Simulation summary

GaAl3P3As (Cm), +1% biaxial strain in the (001) plane; PET-MAD-S 1.6+D3(BJ) (machine-learned potential); total energy per atom referenced to zero strain 1.814 meV/atom; average in-plane stress (tensile positive) 1.383 GPa
tetragonal BaTiO3 (P4mm, no. 99), biaxially strained by +0.5% in the (001) plane; rigid-ion Morse (force field) (remark: doubtful); total energy per atom referenced to zero strain 0.410 meV/atom; average in-plane stress (tensile positive) 1.047 GPa
W2V2S5Te3 (Cm, no. 8), biaxially strained by +2.4% in the (100) plane; r2SCAN+rVV10; cell volume per atom 21.1 A^3/atom
W2CuPt (Pmm2, no. 25); DFT-r2SCAN; formation enthalpy 0.06 eV atom⁻¹
Al4GaN5 (R-3m); DFT-PBEsol; average electron effective mass 0.42 m₀
lacunar spinel Mo4AlS8 (F-43m, no. 216), under an applied pressure of 4.5 GPa; DFT-PBEsol; cell volume per atom 16.7 A^3/atom [measured: Mo4AlS8 (F-43m) at ambient pressure: volume = 17.65 Å³/atom (diffraction)]
AlB2N3 (Fmm2), at 1 GPa; DFT-PBE; computed min. direct gap 2.293 eV
Mo2IrCu (Pmm2, no. 25), under an applied pressure of 8 GPa; DFT (LDA); computed band-gap energy 0.00 eV
MgAg6Cl8 (Fm-3m); DFT-PBEsol (remark: without LO-TO splitting); highest phonon wavenumber at q = 0 (without LO–TO splitting) 261 cm^-1
GaN, under an applied pressure of 16 GPa; Stillinger-Weber (force field); cell volume per atom 10.7 A^3/atom [measured: GaN (P63mc) at ambient pressure: volume = 11.52 Å³/atom (diffraction)]
Zr4C3 (R-3m, no. 166); DFT-PBEsol; D_calc 6.523 g cm⁻³; avg. NN distance r_NN 2.270 Å; lattice parameter along the a axis 3.322 Å; cell parameter along the c axis 32.03 Å; mean first-shell distance ⟨R⟩ for the Zr site 2.319 Å
Ti3S5Te, sheet; DFT-PBE; avg. NN distance r_NN 2.453 Å; geometric thickness (center to center of the outermost atoms) 3.258 Å; lattice parameter along the a axis 5.992 Å; mean distance d_avg of the 5 nearest atoms from the Ti site 2.425 Å